Simulation summary

Formula & Symmetry & Case & Theory & Remark & Work function [eV] & experimental value \\
\hline
CuSn$_{4}$ intermetallic & Ccce & (110) face, 11.1 Å slab & DFT-LDA & - & 4.4 & - \\
B20 NiSi(001) & - & 4.5 Å slab & DFT-LDA & - & 4.9 & NiSi (Pnma): work function = 4.7 eV \\
Sb & - & (10$\bar{1}$1) slab, approximately 11 Å thick & DFT (PBEsol) & doubtful: a label or description may not fit the structure that was computed & 4.5 & - \\
hcp Cd(0001) & - & 10.6 Å slab & DFT (PBEsol) & doubtful: the k-mesh, or the interpolation on it, may be too coarse & 4.0 & Cd (hcp, P63/mmc): work function = 4.08 eV \\
MoP (molybdenum phosphide) & P$\bar{6}$m2 & (11$\bar{2}$0) face, 6.4 Å slab & DFT (PBE) & - & 4.5 & - \\
Zr$_{2}$VSe$_{6}$ (zirconium vanadium selenide) & - & ultrathin sheet & DFT (PBEsol) & - & 5.5 & - \\
ScInN$_{2}$ (scandium indium nitride) & R$\bar{3}$m & (10$\bar{1}$0) face, 5.6 Å slab & optB86b-vdW & - & 4.8 & - \\
TiIrO$_{4}$ (titanium iridium oxide) & Cmmm & (010) face, 13.0 Å slab & PW91 & - & 6.1 & - \\
NiAuCu$_{2}$In$_{2}$ intermetallic & P3m1 & (11$\bar{2}$0) face, 8.8 Å slab & DFT-LDA & - & 4.6 & - \\
InGaAlSb3 & Cm & (010) surface, 6.6 Å film & DFT (PBEsol) & doubtful & 4.7 & - \\
LaNi$_{2}$Ge$_{2}$ (lanthanum nickel germanide) & I4/mmm & (100) face, 8.3 Å slab & DFT-LDA & - & 4.0 & - \\
W3MoTe7Se & Pm & sheet, 1 layer & DFT (PBE) & doubtful & 4.3 & - \\
O3-NaCoO$_{2}$(11$\bar{2}$0) & R$\bar{3}$m & 7.3 Å slab & DFT (PBE) & - & 3.4 & - \\
PtPdGeSi(100) & Pmn2$_{1}$ & 5.4 Å slab & DFT (PBE) & - & 4.6 & - \\
CuCrS$_{2}$ (copper chromium sulfide) & R3m & (11$\bar{2}$0) face, 3.5 Å slab & DFT (PBEsol) & - & 4.8 & - \\
B1 HfN(001) & - & 9.1 Å slab & RPBE & - & 1.6 & HfN (Fm-3m): work function = 3.7 eV \\
Zr$_{2}$Ir intermetallic & I4/mcm & (101) face, 6.4 Å slab & r2SCAN meta-GGA & - & 3.8 & - \\
YNi$_{2}$Si$_{2}$ (yttrium nickel silicide) & I4/mmm & (100) face, 7.9 Å slab & DFT (PBE) & - & 4.3 & - \\
B11 TiCu(100) & - & 9.4 Å slab & DFT (PBEsol) & - & 3.7 & - \\
HfZrTiN$_{3}$ (hafnium zirconium titanium nitride) & Imm2 & (010) face, 8.9 Å slab & r2SCAN meta-GGA & - & 2.1 & - \\
AuCdSb & F-43m & (110) surface, 11.8 Å film & DFT-LDA & - & 4.7 & - \\
LiAl$_{3}$ intermetallic & - & (111) slab, t ≈ 12 Å, outermost Al atoms replaced with In & PBE+D3 & - & 3.8 & - \\
L12 MnNi$_{3}$(111) & - & 6.2 Å slab & DFT (PBE) & - & 4.8 & - \\
CoNiGeSi(100) & P2$_{1}$ & 9.2 Å slab & DFT (PBE) & - & 4.7 & - \\
monoclinic MoTe$_{2}$ & - & ultrathin sheet, 2-layer & PBE+D3(BJ) & - & 4.4 & MoTe2 (1T' (monoclinic), P21/m): work function = 4.5 eV (film, UPS) \\
WGe$_{2}$ (tungsten germanide) & I4/mmm & (001) face, 4.1 Å slab & rVV10 & - & 4.7 & - \\
MgNiO$_{2}$ (magnesium nickel oxide) & R$\bar{3}$m & (11$\bar{2}$0) face, 8.9 Å slab & DFT (PBEsol) & - & 4.0 & - \\
W$_{4}$Re intermetallic & R$\bar{3}$m & (0001) face, 4.5 Å slab & DFT (PBEsol) & - & 4.0 & - \\
RhPt intermetallic & R$\bar{3}$m & (10$\bar{1}$0) face, 3.9 Å slab & r2SCAN meta-GGA & - & 5.3 & - \\
Hf$_{2}$SSe$_{2}$Te & Pm & ultrathin sheet, 3-layer & r2SCAN meta-GGA & doubtful & 5.0 & - \\
LaAu$_{3}$ intermetallic & P6$_{3}$/mmc & (0001) face, 4.7 Å slab & vdW-DF-cx & - & 3.9 & - \\
L10 TiAl(110) & - & 6.0 Å slab & r2SCAN meta-GGA & - & 4.1 & - \\